DFT results

Calculations on Ta2Nb2MoC5 (space group R-3m) with GGA-PBE yield a unit cell dimension a of 3.152 Å, a c-axis length of 38.62 Å, a crystallographic density D_x of 10.55 g/cc, an average nearest-neighbor distance of 2.224 Å, a distance from molybdenum to the closest atom in its first coordination shell of 2.205 Å and a distance from molybdenum to the furthest atom in its first coordination sphere of 2.205 Å.

With LDA, we obtain for fcc Ni a unit cell dimension a of 3.423 Å, a crystallographic density D_x of 9.718 g/cc and an average nearest-neighbor distance of 2.421 Å. When it is measured, a = 3.524 Å (fcc, 298 K) and the density is 8.9 g/cm³ (fibre).

With PBE+D3(BJ), we obtain for HfZrGe2O8 (space group Pmm2) a unit cell dimension a of 3.375 Å, a unit-cell parameter b of 3.508 Å, a c-axis length of 10.82 Å, a crystallographic density D_x of 7.037 g/cc, an average nearest-neighbor distance of 1.950 Å and a distance from germanium to the closest atom in its first coordination shell of 1.897 Å.

Calculations on trigonal MgS₂SeZn₂ (space group P3m1) (+3% biaxial strain in the (0001) plane) with GGA-PBE yield a unit cell dimension a of 4.099 Å, a c-axis length of 9.556 Å, a crystallographic density D_x of 3.560 g/cc, an average nearest-neighbor distance of 2.434 Å, a distance from magnesium to the closest atom in its first coordination shell of 2.472 Å and a distance from magnesium to the furthest atom in its first coordination sphere of 2.482 Å.

Calculations on rhombohedral CSiTa₂ (space group R3̄m) with GGA-PBEsol yield a unit cell dimension a of 3.111 Å, a c-axis length of 19.81 Å, a crystallographic density D_x of 12.06 g/cc and an average nearest-neighbor distance of 2.311 Å.

With GGA-PBE, we obtain for orthorhombic AlAs₃GaIn (space group Imm2) (-1.5% biaxial strain in the (100) plane) a unit cell dimension a of 4.196 Å, a unit-cell parameter b of 4.100 Å, a c-axis length of 17.41 Å, a crystallographic density D_x of 4.836 g/cc, an average nearest-neighbor distance of 2.504 Å and a distance from indium to the closest atom in its first coordination shell of 2.618 Å.

Calculations on cubic BiLi₅O (space group F4̄3m) with GGA-PBEsol yield a unit cell dimension a of 7.814 Å, a crystallographic density D_x of 3.615 g/cc and an average nearest-neighbor distance of 2.134 Å.

Calculations on BiS2 (space group C2/m) with r2SCAN+D3(BJ) yield a unit cell dimension a of 15.82 Å, a unit-cell parameter b of 4.018 Å, a c-axis length of 11.41 Å, a crystallographic density D_x of 6.307 g/cc, an average nearest-neighbor distance of 2.432 Å and a β (conventional cell) of 127.5 deg.

Calculations on Os (space group P63/mmc) with GGA-PBEsol yield a unit cell dimension a of 2.731 Å, a c-axis length of 4.305 Å, a crystallographic density D_x of 22.71 g/cc and an average nearest-neighbor distance of 2.668 Å. Experiment gives it a = 2.72, c = 4.314 Å (hcp (A3)) and a density of 22.61 g/cm³ (cph, 293 K).

With r²SCAN, we obtain for cubic AlBiO₆Sr₂ (space group Fm3̄m) a unit cell dimension a of 7.954 Å, a crystallographic density D_x of 6.695 g/cc, an average nearest-neighbor distance of 2.104 Å, a distance from aluminum to the closest atom in its first coordination shell of 1.906 Å and a distance from aluminum to the furthest atom in its first coordination sphere of 1.906 Å.

Calculations on α-Ti with GGA-PBEsol yield a unit cell dimension a of 2.899 Å, a c-axis length of 4.581 Å, a crystallographic density D_x of 4.766 g/cc and an average nearest-neighbor distance of 2.837 Å. In the lab, it shows a = 2.95, c = 4.683 Å (293 K) and a density of 4.5 g/cm³ (α, hexagonal).

With GGA-PBEsol, we obtain for monoclinic Nb₃O₈Ti (space group P2/m) (-1.5% uniaxial strain along [001]) a unit cell dimension a of 4.867 Å, a unit-cell parameter b of 2.927 Å, a c-axis length of 9.490 Å, a crystallographic density D_x of 5.584 g/cc, an average nearest-neighbor distance of 1.990 Å and a distance from niobium to the closest atom in its first coordination shell of 2.004 Å.

Calculations on monoclinic MoSe₄W (space group C2/m) (-1.5% uniaxial strain along [010]) with PBE+D3(BJ) yield a unit cell dimension a of 26.20 Å, a unit-cell parameter b of 3.231 Å, a c-axis length of 5.698 Å, a crystallographic density D_x of 8.406 g/cc, an average nearest-neighbor distance of 2.525 Å and a distance from selenium to the closest atom in its first coordination shell of 2.522 Å.

Calculations on monoclinic AsIn₂P (space group Pm) with GGA-PBEsol yield a unit cell dimension a of 7.312 Å, a unit-cell parameter b of 4.225 Å, a c-axis length of 10.34 Å, a crystallographic density D_x of 5.232 g/cc and an average nearest-neighbor distance of 2.572 Å.

Calculations on tetragonal HfN₇Ti₆ (space group I4/mmm) (+2% biaxial strain in the (001) plane) with r²SCAN yield a unit cell dimension a of 3.095 Å, a c-axis length of 29.77 Å, a crystallographic density D_x of 6.564 g/cc, an average nearest-neighbor distance of 2.095 Å, a distance from hafnium to the closest atom in its first coordination shell of 2.189 Å and a distance from hafnium to the furthest atom in its first coordination sphere of 2.193 Å.

With PBE+D3(BJ), we obtain for monoclinic Mo₄S₅Te₃ (space group Pm) a unit cell dimension a of 5.653 Å, a unit-cell parameter b of 3.273 Å, a c-axis length of 12.82 Å, a crystallographic density D_x of 6.489 g/cc, an average nearest-neighbor distance of 2.481 Å and a β (conventional cell) of 90.09 deg.

Calculations on Nb2CN (space group P3m1) with GGA-PBE yield a unit cell dimension a of 3.294 Å, a c-axis length of 5.828 Å, a crystallographic density D_x of 6.424 g/cc, an average nearest-neighbor distance of 2.031 Å, a distance from nitrogen to the closest atom in its first coordination shell of 2.031 Å and a distance from nitrogen to the furthest atom in its first coordination sphere of 2.101 Å.

With GGA-PBE, we obtain for tetragonal As₂Fe₂K (space group I4/mmm) (-4.5% uniaxial strain along [110]) a unit cell dimension a of 3.650 Å, a c-axis length of 14.67 Å, a crystallographic density D_x of 5.116 g/cc, an average nearest-neighbor distance of 2.545 Å, a distance from potassium to the closest atom in its first coordination shell of 3.335 Å and a distance from potassium to the furthest atom in its first coordination sphere of 4.096 Å. Experiment gives unstrained As2Fe2K (I4/mmm) a = 3.825, c = 13.785 Å (1.7 K, neutron powder diffraction).

Calculations on tetragonal CdO₂Sn (space group P4mm) (at 1 GPa) with rev-vdW-DF2 yield a unit cell dimension a of 3.971 Å, a c-axis length of 13.94 Å, a crystallographic density D_x of 5.963 g/cc, an average nearest-neighbor distance of 2.217 Å, a distance from cadmium to the closest atom in its first coordination shell of 2.162 Å and a distance from cadmium to the furthest atom in its first coordination sphere of 2.258 Å.

With GGA-PBEsol, we obtain for orthorhombic FeMnNi₂ (space group Pmmm) (+0.8% biaxial strain in the (001) plane) (remark: not the ground state) a unit cell dimension a of 2.461 Å, a unit-cell parameter b of 3.578 Å, a c-axis length of 4.882 Å, a crystallographic density D_x of 8.811 g/cc, an average nearest-neighbor distance of 2.440 Å and a distance from iron to the closest atom in its first coordination shell of 2.441 Å.

With GGA-PBE, we obtain for trigonal Mg₃SSe₂ (space group P3m1) (-0.5% uniaxial strain along [11-20]) a unit cell dimension a of 4.166 Å, a c-axis length of 10.23 Å, a crystallographic density D_x of 2.852 g/cc, an average nearest-neighbor distance of 2.525 Å, a distance from magnesium to the closest atom in its first coordination shell of 2.465 Å and a distance from magnesium to the furthest atom in its first coordination sphere of 2.593 Å.

Calculations on tetragonal HfN₃NbTi (space group I4mm) (+0.5% uniaxial strain along [110]) with GGA-PBEsol yield a unit cell dimension a of 3.104 Å, a c-axis length of 13.16 Å, a crystallographic density D_x of 9.461 g/cc, an average nearest-neighbor distance of 2.124 Å, a distance from nitrogen to the closest atom in its first coordination shell of 2.091 Å and a distance from nitrogen to the furthest atom in its first coordination sphere of 2.328 Å.

Calculations on monoclinic GePtSiV (space group Pm) with GGA-PBEsol yield a unit cell dimension a of 5.714 Å, a unit-cell parameter b of 3.260 Å, a c-axis length of 6.397 Å, a crystallographic density D_x of 9.664 g/cc, an average nearest-neighbor distance of 2.466 Å and a β (conventional cell) of 91.04 deg.

With GGA-PBEsol, we obtain for a sheet of InSbTe3 a unit cell dimension a of 4.227 Å, an average nearest-neighbor distance of 2.952 Å, a thickness t measured between outermost atomic centres of 7.058 Å, a distance from tellurium to the closest atom in its first coordination shell of 2.854 Å and a distance from tellurium to the furthest atom in its first coordination sphere of 3.124 Å.